Simulation summary

Compound & Space group & Case & Theory & Cell volume per atom [Å³ per atom] & experiment \\
\hline
YSc$_2$AlC & P4/mmm & - & PBEsol & 19 & - \\
C$_2$H$_6$Hg$_2$O$_6$Se$_2$ & C2/c & pressurized to 6 GPa & PET-MAD-S 1.6+D3(BJ) (machine-learned potential) & 11 & - \\
Y$_4$ZrN$_5$ & I4/m & - & PBEsol & 14 & - \\
WSI$_4$ & P$\bar{1}$ & - & r²SCAN+D3(BJ) & 35 & - \\
CsRbO2 & Aem2 & C2 order with 50% unlike pairs & PBEsol & 23 & - \\
Ca$_2$V$_3$O$_8$ & C2/m & under biaxial strain of -1.5% in the (001) plane & r²SCAN & 12 & - \\
Lu$_3$O & P6$_3$/mcm & under biaxial strain of +0.8% in the (10$\bar{1}$0) plane & PBEsol & 21 & - \\
CaRhH6 & R-3m & - & PBEsol & 8 & - \\
GaCoF6 & R-3 & +0.75% uniaxial strain along [0001] & r²SCAN & 12 & - \\
TaNb4As5 & R-3m & at 6 GPa & rev-vdW-DF2 & 18 & - \\
CNb$_2$ & P$\bar{3}$m1 & - & r²SCAN & 14 & - \\
L21 MnCo$_2$Ge & - & under biaxial strain of +0.8% in the (001) plane & BLYP & 12 & - \\
YNiSn$_2$ & Cmcm & - & MACE-MPA-0 (machine-learned potential) & 22 & - \\
Mg$_5$Zn & Pmma & - & MACE-MPA-0 (machine-learned potential) & 21 & - \\
TaCrGe & P-62m & - & PET-OMat-S (machine-learned potential) & 15 & - \\
gamma-Au$_9$In$_4$ & - & - & BEEF-vdW & 20 & volume = 18.34 Å³/atom (diffraction) \\
Ta$_2$GaC MAX phase & - & under biaxial strain of -1% in the (0001) plane & GAM & 14 & - \\
Ti$_2$Zr$_2$O & P4/mmm & - & OFR2 & 16 & - \\
Ba$_2$ZnAsBi & P2$_1$/m & - & PET-MAD-S 1.6 (machine-learned potential) & 36 & - \\
rock-salt ZrC & Fm-3m & - & r²SCAN & 13 & volume = 12.98 Å³/atom (298 K, diffraction) \\
TaCu$_5$ & Cmmm & - & r²SCAN+D3(BJ)-ATM & 13 & - \\
Pt$_3$In & I4/mmm & under uniaxial strain of +2.4% in the [110] direction & HSE03 & 16 & unstrained Pt3In (Pm-3m): volume = 15.86 Å³/atom (diffraction) \\
Pd$_2$PtNi$_9$ & P4/mmm & - & PBEsol & 12 & - \\
MnPtO$_4$ & C2/m & - & rev-vdW-DF2 & 11 & - \\